Calculated properties

At the DFT (r2SCAN) level, Pb3Y2O2 (I4/mmm) shows a theoretical band-gap energy of 0.00 eV.
According to HSE06+D3, ordered Ge0.1Si0.9 (R3m) has a theoretical band-gap energy of 0.88 eV.
According to hybrid DFT (HSE06), SnRbBr3 (Pnma) has a theoretical band-gap energy of 1.66 eV.
At the hybrid DFT (HSE06) level, TlCuThSeS2 (Cmcm) shows a theoretical band-gap energy of 2.73 eV.
According to hybrid DFT (HSE06), P (P21/m) has a theoretical band-gap energy of 2.69 eV. As measured, P (orthorhombic layered black phosphorus, Cmce) has a band gap of 0.3 eV (electrical measurements).
At the DFT (r2SCAN) level, La2Pd (Fd-3m) shows a theoretical band-gap energy of 0.00 eV.
At the r2SCAN+rVV10 level, V13S27 (P21) shows a theoretical band-gap energy of 0.00 eV.
At the hybrid DFT (HSE06) level, NaBiSn3(PO4)6 (R3) shows a theoretical band-gap energy of 3.36 eV.
According to hybrid DFT (HSE06), SmAlO3 (Pnma) (remark: 4f levels left out) has a theoretical band-gap energy of 6.19 eV.
According to hybrid DFT (HSE06), ordered Mg0.2Zn0.8O (I-4m2) has a theoretical band-gap energy of 2.79 eV. In experiments on Mg0.2Zn0.8O (alloy, wurtzite, P63mc), the optical gap is 3.75 eV (film, 300 K, nominal composition, Mg fraction 0.1725 by EDX, Tauc plot of absorption).
According to hybrid DFT (HSE06), TlSbO3 (R3m) has a theoretical band-gap energy of 1.60 eV.
At the hybrid DFT (HSE06) level, AgZnAlTe3 (C2221) shows a theoretical band-gap energy of 2.01 eV.
At the hybrid DFT (HSE06) level, Sc6Cu7BiO14 (R-3) shows a theoretical band-gap energy of 3.64 eV.
According to hybrid DFT (HSE06), NiAs-type AlAs has a theoretical band-gap energy of 0.00 eV. As measured, AlAs (F-43m) has a band gap of 2.17 eV (298 K).
At the DFT (r2SCAN) level, AgS3O10 (C2/c) shows a theoretical band-gap energy of 0.81 eV.
At the DFT (r2SCAN) level, Nd4C3O4 (P2/m) (remark: 4f levels left out) shows a theoretical band-gap energy of 0.96 eV.
At the hybrid DFT (HSE06) level, TiLaKO4 (P4/nmm) shows a theoretical band-gap energy of 4.12 eV. Experiment gives TiLaKO4 (P4/nmm) a band gap of 4.09 eV (powder).
At the optB86b-vdW level, Mo3SClF23 (P1) shows a theoretical band-gap energy of 2.66 eV.
At the r2SCANh level, Ag23PbHgO32P7 (P1) shows a theoretical band-gap energy of 1.16 eV.
At the hybrid DFT (HSE06) level, SbAsPCl13 (Cmc21) shows a theoretical band-gap energy of 3.08 eV.
At the hybrid DFT (HSE06) level, ZrNa2Se3 (C2/m) shows a theoretical band-gap energy of 2.15 eV.
According to hybrid DFT (HSE06), NiHfS2 (P3m1) has a theoretical band-gap energy of 0.68 eV.
At the hybrid DFT (HSE06) level, LiP3H2 (Cc) shows a theoretical band-gap energy of 2.78 eV.
At the r2SCAN+rVV10 level, CdMg2Te3 (Pnnm) shows a theoretical band-gap energy of 2.33 eV.